Simulation summary

According to PET-OMat-S (machine-learned potential), ScAuCdAl [F-43m] has a volume of 19.1 Å³ per atom.
At the PET-OMAD-S (machine-learned potential) level, NbCu [P4/mmm] (remark: without LO-TO splitting) shows a highest zone-center phonon frequency of 235 cm⁻¹.
According to WC, full-Heusler MnCo2Si (at 5 GPa) has a net magnetic moment of 1.25 μB per atom. In the lab, MnCo2Si (L2_1 Heusler, Fm-3m) at ambient pressure shows a saturation moment per atom of 1.25 μB.
At the rigid-ion Morse (force field) level, BaSrZr2O6 [Cmmm] shows a volume of 14.6 Å³ per atom.
At the DFT-PBE level, CaPbHf2O6 [P4/mmm] (on the lattice of SrPbHf2O6) (remark: doubtful) shows a mean electron effective mass of 0.47 electron masses.
At the Tersoff (force field) level, wurtzite ZnO [P63mc] (-2.4% biaxial strain in the (0001) plane) shows a volume of 11.5 Å³ per atom. In the lab, unstrained ZnO (P63mc) shows a volume of 11.90 Å³/atom (298 K, diffraction).
At the HSE06@PBE level, orthorhombic magnesium sulfate [#63] shows a computed band gap of 7.49 eV.
According to DFT-PBE, rhombohedral ordered InAs0.5Sb0.5 [#160] (+2% uniaxial deformation along [1-100]) has an energy relative to the unstrained cell of 2.003 meV/atom and a uniaxial stress, positive in tension of 1.046 GPa.
According to DFT-PBE, t-hafnium oxide (biaxial ε_∥ = +1%, (001) plane) has a strain normal to the (001) plane of -0.383 %.
According to MACE-MPA-0 (machine-learned potential), orthorhombic BaAg2ZrTe4 (barium silver zirconium telluride) [#35] (remark: without LO-TO splitting) has a highest zone-center phonon frequency of 219 cm⁻¹.
At the DFT (LDA) level, monoclinic CuSbBr4 [#10] (at 4 GPa) shows a longest distance from Cu to its first shell of neighbours of 2.522 Å and a change in volume of -8.254 %.
According to PET-OMAD-S (machine-learned potential), tetragonal lithium lanthanum tungstate [#82] ((001) in-plane biaxial strain of -3%, no out-of-plane cell relaxation) has an energy relative to the unstrained cell of 12.75 meV/atom and a mean in-plane stress, positive in tension of -5.683 GPa.
According to DFT-r2SCAN, hexagonal magnesium diboride (remark: without LO-TO splitting) has a highest zone-center phonon frequency of 710 cm⁻¹.
At the DFT-PBE level, tetragonal intermetallic PtAu [#123] (biaxial ε_∥ = -0.5%, (110) plane) shows a density of states within about 0.2 eV of the Fermi level of 0.830 states/eV per atom, a mean Fermi velocity of 4.756 10⁵ m/s, an energy relative to the unstrained cell of 0.188 meV/atom and a mean in-plane stress, positive in tension of -0.481 GPa.
According to DFT-PBEsol, tetragonal intermetallic Al2Cu [#139] (at 3 GPa) has a volume of 13.9 Å³ per atom. Experiment gives Al2Cu (I4/mcm) at ambient pressure a volume of 14.96 Å³/atom (diffraction).
According to DFT-PBEsol, monoclinic ZnN4H8Br2 [#12] (biaxial ε_∥ = -1%, (001) plane) has a hole mass (harmonic mean over directions) of 1.739 m_e, an energy relative to the unstrained cell of 0.502 meV/atom and a mean in-plane stress, positive in tension of -0.565 GPa.
At the LDA (VWN) level, hexagonal FeNbS4 (iron niobium sulfide) [#187] (moments aligned ferromagnetically) shows a net magnetic moment of 0.22 μB per atom.
According to r2SCAN+D4, calcite (calcium carbonate) has a hole mass (harmonic mean over directions) of 2.643 m_e.
According to HSE06@PBE, orthorhombic ordered In0.5Ga0.5P [#31] (biaxial ε_∥ = -1.5%, (001) plane) has a computed band gap of 1.60 eV. Measurements on In0.5Ga0.5P (phase not stated) find a band gap of 1.83 eV (p-type layer in tandem cell).
According to DFT (LDA), TaWMo2P4 [Pmm2] has a density of states within about 0.2 eV of the Fermi level of 0.385 states/eV per atom.
According to DFT-PBEsol, monoclinic zinc metasilicate [#8] has a mean electron effective mass of 0.31 electron masses.
According to DFT-r2SCAN, L12 Fe3Pd [Pm-3m] has a net magnetic moment of 2.30 μB per atom.
At the PBE+D4 level, KS3I [R3m] (remark: doubtful: it includes the strain energy of another functional's geometry) shows a formation energy of -0.07 eV per atom.
According to MEAM (force field), Mn2FeCo [P4/mmm] (+1% uniaxial strain along [001]) has a volume of 11.7 Å³ per atom.
At the Vashishta (force field) level, SiO2 [P6222] (-2% biaxial strain in the (11-20) plane) shows an energy relative to the unstrained cell of 3.288 meV/atom and a mean in-plane stress, positive in tension of -2.009 GPa.
At the DFT-PBEsol level, Ta3NbV2N6 [P321] (+0.8% biaxial strain in the (0001) plane) shows an energy relative to the unstrained cell of 2.781 meV/atom and a mean in-plane stress, positive in tension of 5.378 GPa.
At the DFT (LDA) level, rhombohedral Si2CGe [#160] shows a volume of 14.7 Å³ per atom.
According to DFT (LDA), InGaSb2 [P3m1] has a volume of 30.8 Å³ per atom.
At the DFT-PBE level, rhombohedral NaBiO2 (sodium bismuth oxide) [#166] shows a mean electron effective mass of 0.46 electron masses.
According to DFT-PBEsol, tetragonal Ba2NbZrO6 (barium niobium zirconium oxide) [#123] has a lattice constant a of 4.134 Å, a lattice constant c of 8.286 Å, a density of 6.506 g/cm³, a mean distance to the nearest neighbour of 2.223 Å, a shortest distance from Zr to its first shell of neighbours of 2.067 Å and a longest distance from Zr to its first shell of neighbours of 2.121 Å.
According to DFT (LDA), hexagonal intermetallic CdGa5 [#187] has a density of states within about 0.2 eV of the Fermi level of 0.351 states/eV per atom.
At the DFT-PBEsol level, rhombohedral intermetallic CdAl [#166] shows a formation energy of 0.11 eV per atom.